Simulation summary

When Sn2SSe (Pmm2, no. 25) is calculated with PBEsol (remark: without LO-TO splitting), the top optical phonon is 107 cm-1.
We ran MACE-MPA-0 (machine-learned potential) on LaAl2GaO6 (R3, no. 146) (remark: without LO-TO splitting) and found that its top optical phonon is 713 cm-1.
When W2MoS6 (P3m1, no. 156) (+1.5% biaxial strain in the (0001) plane) is calculated with GFN1-xTB (tight binding) (remark: doubtful: it relaxed to a cell whose proportions differ from the given one's by over 8%; without LO-TO splitting), the top optical phonon is 437 cm-1.
When LiCr2InF8 (I422, no. 97) is calculated with MACE-MPA-0 (machine-learned potential) (remark: without LO-TO splitting), the top optical phonon is 475 cm-1.
When In3AsSb2 (I-4m2, no. 119) is calculated with MACE-MPA-0 (machine-learned potential) (remark: without LO-TO splitting), the top optical phonon is 194 cm-1.
We ran PBE on InAlPSb (Pmm2) (remark: without LO-TO splitting) and found that its top optical phonon is 348 cm-1.
When cubic perovskite cesium calcium chloride (-1.5% biaxial strain in the (110) plane) is calculated with LDA (remark: without LO-TO splitting), the top optical phonon is 336 cm-1.
When 2H-cuprous aluminate (P6_3/mmc, no. 194) (+1.2% biaxial strain in the (0001) plane) is calculated with PBEsol+D3(BJ) (remark: without LO-TO splitting), the top optical phonon is 838 cm-1. In the lab, unstrained CuAlO2 (delafossite, R-3m) shows a highest zone-centre phonon of 767 cm⁻¹ (powder, Raman spectroscopy).
We ran LDA on Ag3NbS4 (P-43m, no. 215) (remark: without LO-TO splitting) and found that its top optical phonon is 390 cm-1.
When SnSi5C6 (P31m, no. 157) is calculated with PBEsol (remark: without LO-TO splitting), the top optical phonon is 862 cm-1.
We ran SevenNet-l3i5 (machine-learned potential) on PbZnSe2 (R-3m, no. 166) (-3.6% biaxial strain in the (0001) plane, other dimensions held) (remark: without LO-TO splitting) and found that its top optical phonon is 166 cm-1.
When NbRuSb (F-43m, no. 216) (on the lattice of NbCoSb) is calculated with PBE (remark: without LO-TO splitting), the top optical phonon is 272 cm-1.
We ran PET-OMat-S (machine-learned potential) on Ti2AlCu (P4mm, no. 99) (remark: without LO-TO splitting) and found that its top optical phonon is 286 cm-1.
When Ta5C3 (P6_3/mcm, no. 193) is calculated with PBEsol (remark: without LO-TO splitting), the top optical phonon is 556 cm-1.
We ran SevenNet-l3i5 (machine-learned potential) on InGaO3 (R3c, no. 161) (+1.6% uniaxial strain along [11-20]) (remark: without LO-TO splitting) and found that its top optical phonon is 599 cm-1.
When SnPbHf2O6 (Amm2, no. 38) is calculated with PBE (remark: without LO-TO splitting), the top optical phonon is 710 cm-1.